First-principles data

Calculations on Er2Pd2In (P4/mbm) with DFT-PBE (remark: 4f levels left out) yield a calculated band gap of 0.0 eV. With DFT (r2SCAN), we obtain for Sc2Fe17 (R-3m) a calculated band gap of 0.0 eV. With DFT-PBE, we obtain for Fe2Cr5S8 (P-3m1) a calculated band gap of 0.0 eV. With DFT (r2SCAN), we obtain for Cs2NaLaSb2 (P-4m2) a calculated band gap of 1.7 eV. With r2SCAN+rVV10, we obtain for CuHf2PS6 (R3) a calculated band gap of 0.9 eV. Calculations on Li8O(BO3)2 (P-1) with hybrid DFT (HSE06) yield a calculated band gap of 6.3 eV. Calculations on phenakite (beryllium silicate) with r2SCAN0 yield a calculated band gap of 9.2 eV. In experiments on it, the band gap is 8.5 eV (single crystal, 300 K, estimate from VUV reflection and luminescence excitation spectra). Calculations on KBrF (I4/mmm) with r2SCAN+rVV10 yield a calculated band gap of 2.2 eV.